SrCu2O3 [Cmmm], at 15 GPa | DFT (PBEsol) | computed bandgap energy: 0.00 eV
LaCuZnGe2 [I-4m2] | rSCAN (remark: doubtful: it includes the strain energy of another functional's geometry) | formation energy from the elements: -0.55 eV atom⁻¹
Ti6InSb2 [P-62m] | SevenNet-l3i5 (machine-learned potential) (remark: doubtful: it relaxed to a cell whose proportions differ from the given one's by over 8%) | C44: 49.99 GPa | νH: 0.420 | polycrystalline longitudinal elastic wave velocity vl: 4.704 km/s | aggregate shear-wave velocity VS: 1.747 km/s | Debye temperature derived from elastic moduli: 221.8 K
ZnO [I4/m] | r2SCAN meta-GGA | cell length a: 8.197 Å | cell parameter along the c axis: 3.338 Å | density ρ: 4.821 g cm⁻³ | ⟨dNN⟩: 1.897 Å [measured: ZnO (hexagonal, P63mc): density 5606 kg/m³ (293 K)]
SrCaZrPbO6 [R3], +0.8% uniaxial strain along [1-100] | G0W0+BSE | binding energy Eb of the lowest-energy direct exciton: 0.509 eV | refractive index n at 589 nm with electron-hole interaction: 2.312
Mg2CuInSe4 [Cm] | optB88-vdW | formation energy from the elements: -0.87 eV atom⁻¹
Sc6AlGaSi4 [C2/m], +0.8% biaxial strain in the (001) plane | PET-OMAD-S (machine-learned potential) | elastic strain energy: 1.630 meV per atom | direction-averaged in-plane stress σip (positive for tension): 1.771 GPa
Ti2Au3Ag [P4mm] | DFT (PBEsol) | volume per atom: 16.4 A^3/atom
Rb2TaMnF6 [Fm-3m] | HSE06 hybrid DFT | volume per atom: 16.2 A^3/atom
Zr2NiIn [P4/mmm] | AM05 | volume per atom: 18.4 A^3/atom
ordered Sn0.25Si0.75 [Imm2], -0.8% uniaxial strain along [001] | DFT-LDA (remark: doubtful: the gap is so narrow that the bands may be crossed or inverted) | computed smallest direct gap: 0.228 eV
Pt2Ni2CuRu3 [Fmmm], -2% biaxial strain in the (001) plane | PBEsol+DMFT | maximum PM-phase persistent d-shell moment: 0.354 μB | largest instantaneous d-electron local moment: 1.592 μB | quasiparticle mass enhancement: 1.340
aluminium antimonide [F-43m] | optB88-vdW | volume per atom: 30.2 A^3/atom [measured: volume 28.86 Å³/atom (diffraction)]
ZrMoNiSi3 [Amm2] | DFT (PBEsol) | volume per atom: 14.7 A^3/atom
Cs2TlVSe4 [I-42m], -2.25% uniaxial strain along [110], other dimensions held | r2SCAN meta-GGA | lowest zone-center optical phonon frequency (negative if imaginary): 31.69 cm⁻¹
SrLaAu2Sb2 [P-3m1] | PET-MAD-S 1.6 (machine-learned potential) | volume per atom: 27.6 A^3/atom
TiV2C2 [R-3m] | DFT (PBEsol) | computed bandgap energy: 0.00 eV
CuGePS [R3m] | HSE06 hybrid DFT | volume per atom: 18.9 A^3/atom
SnPbSi2O8 [Cmmm], on the lattice of SnGeSi2O8 | HSE06 hybrid DFT | computed bandgap energy: 4.16 eV
TaNiCo4 [F-43m] | DFT (PBEsol) | density ρ: 11.51 g cm⁻³ | ⟨dNN⟩: 2.419 Å | cell length a: 6.497 Å | Ni-site bond length averaged over the 16 nearest neighbours: 2.722 Å
BaSrLaRuO6 [R3] | MACE-MPA-0 (machine-learned potential) (remark: not the ground state) | aggregate shear-wave velocity VS: 2.599 km/s | Debye temperature derived from elastic moduli: 347.3 K
Mg3CdHgSeTe4 [Cm] | r2SCAN+D3(BJ) (remark: doubtful: it includes the strain energy of another functional's geometry) | formation energy from the elements: -0.79 eV atom⁻¹
Na2AgAsSe4 [I-4] | r2SCAN meta-GGA | lowest zone-center optical phonon frequency (negative if imaginary): 24.30 cm⁻¹
Cs2K2Mg4SbAs3 [I4mm], -1.5% biaxial strain in the (001) plane | r2SCAN meta-GGA | lowest zone-center optical phonon frequency (negative if imaginary): 50.08 cm⁻¹
2H-tungsten(IV) sulfide [P63/mmc], +2.25% shear strain between [0001] and [1-100] | rVV10 (remark: without LO-TO splitting) | highest-frequency Γ mode without LO–TO splitting: 418 cm⁻¹ [measured: WS2 (P63/mmc): highest zone-centre phonon 438 cm⁻¹ (at 300 K, by infrared reflectance, on a pressed pellet)]
KAgNaIrH6 [F-43m] | WC | electron effective mass m*: 0.52 m_0
PbGeSi [C2/m] | HSE06 hybrid DFT | computed bandgap energy: 0.00 eV
ZrCuGa [P-6m2] | HSE06 hybrid DFT | formation energy from the elements: -0.50 eV atom⁻¹
GaAlB2As4 [Amm2] | DFT (PBEsol) | lowest zone-center optical phonon frequency (negative if imaginary): 72.81 cm⁻¹
LaInSe2 [R3m] | r2SCAN meta-GGA | formation energy from the elements: -1.53 eV atom⁻¹
FeRh2Pb [I4/mmm] | r2SCAN meta-GGA | average DOS within approximately ±0.4 eV of the Fermi level: 0.468 states/eV per atom | DOS spin polarization near EF: -38.79 % | maximum zone-centre phonon frequency ω_max of the modelled cell: 210.4 cm⁻¹ | largest local spin magnetic moment μ_spin: 3.406 μB
γ-titanium monoaluminide [P4/mmm] | OFR2 | volume per atom: 15.9 A^3/atom